Calculations on Mg₂SiO₄ (P-3m1) (+2% (0001) biaxial strain) with rigid-ion Morse (force field) yield a volume of 11.1 Å³ per atom. In the lab, unstrained Mg2SiO4 (Pnma) shows a volume of 10.37 Å³/atom (295 K, diffraction).
Calculations on Ga2Te3 (Imm2) with PET-OMAD-S (machine-learned potential) yield a volume of 30.4 Å³ per atom.
With PET-OMat-S (machine-learned potential), we obtain for Ca₂La₂Ir (P4/mmm) a volume of 37.3 Å³ per atom.
With HSE06+D3(BJ), we obtain for AuSeCl (P-1) a volume of 25.5 Å³ per atom.
With OFR2, we obtain for TiAgAl₂ (P4mm) a volume of 16.0 Å³ per atom.
Calculations on MgSn₃ (Pm-3m) with DFT (LDA) yield a volume of 24.1 Å³ per atom.
With PET-OMAD-S (machine-learned potential), we obtain for CaMg₂Bi₂ (P-3m1) (-0.75% (0001) biaxial strain) a volume of 29.2 Å³ per atom. In experiments on unstrained CaMg2Bi2 (P-3m1), the volume is 29.57 Å³/atom (173 K, diffraction).
With DFT-r2SCAN, we obtain for HfTaW₂Si₂ (Fmm2) a volume of 15.6 Å³ per atom.
Calculations on SnSiGe₂ (P3m1) with DFT-r2SCAN yield a volume of 24.9 Å³ per atom.
With r2SCAN+rVV10, we obtain for RbBiSTe (R3m) a volume of 33.0 Å³ per atom.
With r2SCAN+D3(BJ)-ATM, we obtain for HfTe₃ (P2₁/m) a volume of 29.2 Å³ per atom.
Calculations on Hf₂VIn (P4/mmm) with DFT-r2SCAN yield a volume of 19.7 Å³ per atom.
Calculations on Cr₂Se₃S (Cm) with rVV10 (remark: doubtful) yield a volume of 19.2 Å³ per atom.
With MACE-MPA-0 (machine-learned potential), we obtain for Sr₂PdPtAs₂ (Pc) a volume of 23.9 Å³ per atom.
Calculations on CeCuOSe (P4/nmm) with DFT-r2SCAN yield a volume of 17.6 Å³ per atom.
Calculations on Re₄S₄TeSe₃ (R3m) with DFT-r2SCAN yield a volume of 19.7 Å³ per atom.